At the r2SCAN, at 300 K with vibrations level, CaO3Sn [#62] shows a volume per atom of 12.5 Å³ per atom. When it is measured, the volume is 12.42 Å³/atom (diffraction).
According to rVV10, geikielite (MgTiO3) [R-3] (remark: without LO-TO splitting) has a highest phonon wavenumber at q = 0 (without LO–TO splitting) of 687 1/cm. Measurements on MgTiO3 (R-3) find a highest zone-centre phonon of 714 cm⁻¹ (powder, 293 K, Raman spectroscopy).
At the optB86b-vdW level, GeK4P4S12 [#15] shows a formation energy from the elements of -0.71 eV/atom.
According to r2SCANh, body-centered cubic Ag3O4P has a computed Eg of 1.47 eV.
According to HSE06+D3, LiNO3 [#167] has a computed minimum direct band gap of 5.69 eV.
According to PBEsol, harmonic, on the crystal relaxed again in that, CdI2-type Se2Zr (remark: without LO-TO splitting) has a highest phonon wavenumber at q = 0 (without LO–TO splitting) of 247 1/cm.
According to OFR2, FeB-type SiTh has a volume per atom of 23.9 Å³ per atom. Experimentally, it has a volume of 24.08 Å³/atom (diffraction).
At the RPBE level, diamond-cubic Ge [Fd-3m] shows a volume per atom of 24.6 Å³ per atom. Measurements on it find a volume of 22.64 Å³/atom (298 K, diffraction).